Compound; Space group; System; Theory; Remark; Calculated bandgap [eV]; observed
3R-molybdenum diselenide; -; uniaxial strain ε = +2% along [0001]; rev-vdW-DF2; -; 0.91; MoSe2 (3-layer polytype, R3m): optical gap 1.4 eV (nanostructure, 2 layers, 4 K, photoluminescence)
Mg₂GeSe₄; Fd3̄m; +1.5% biaxial strain parallel to (001); PBEsol; -; 0.00; unstrained Mg2GeSe4 (orthorhombic, Pnma): band gap 2.02 eV (single crystal)
ordered Cs₀.₅Na₀.₅O; C2/c; -; sX-LDA; -; 3.25; -
In4AlGa5As8Bi2; C2; -; B3LYP; doubtful: the k-mesh, or the interpolation on it, may be too coarse; 0.18; -